DFT results

| Formula | Space group | System | Functional | Remark | Result | lab value |
|---|---|---|---|---|---|---|
| AsTeCl | - | ultrathin sheet | PBEsol | - | formation energy -0.20 eV per atom | - |
| GaAlS3 | Cm, monoclinic | - | LDA | - | hole mass (harmonic mean over directions) 0.944 m_e | - |
| Mg2CdPb | F-43m, cubic | - | PBEsol | - | formation energy 0.02 eV per atom | - |
| InSbSTe2 | R3m, rhombohedral | - | PET-OMat-S+D3(BJ) (machine-learned potential) | doubtful: the cell is unstable against strain in DFT | bulk modulus 40 GPa | - |
| ZrSnSe4 | - | sheet, +2.4% biaxial strain in its plane | PBEsol | - | theoretical band gap 0.00 eV | - |
| omega-phase Ti | - | - | PBE | - | lowest optical phonon at the zone centre (negative if imaginary) 135.3 cm⁻¹ | - |
| In3PAsSb | P3m1, trigonal | - | PET-OMat-S (machine-learned potential) | - | bulk modulus 45 GPa | - |
| Au3AgSn4 | R3, rhombohedral | - | PBE | - | volume 22.9 Å³ per atom | - |
| Mg4GeSiO8 | F-43m, cubic | with the lattice vectors of Mg4SnSiO8 | PBEsol | - | lowest optical phonon at the zone centre (negative if imaginary) 175.1 cm⁻¹ | - |
| ordered WS1.5Se0.5 | P-3m1, trigonal | biaxially strained by +2.4% in the (0001) plane, cell otherwise fixed | GFN1-xTB (tight binding) | - | lowest optical phonon at the zone centre (negative if imaginary) 14.04 cm⁻¹ | - |
| RuFeS4 | P2/m | - | PBEsol | doubtful | static dielectric constant 24.3 | - |
| pyrite-type PtBi2 | Pa-3, cubic | - | PBEsol | - | theoretical band gap 0.00 eV | band gap = 0 eV (a metal, no gap) |